When Re$_{2}$S$_{2}$TeSe (Imm2) (SL with (m, n) = (1, 1)) is calculated with DFT-HSE06 (remark: doubtful), the computed band gap is 0.35 eV.
When YNbO4 (C2/c) is measured, the band gap is 4.55 eV (monoclinic fergusonite, powder, UV-vis diffuse reflectance). We ran DFT-r2SCAN on fergusonite YNbO4 (C2/c) and found that its computed band gap is 4.10 eV.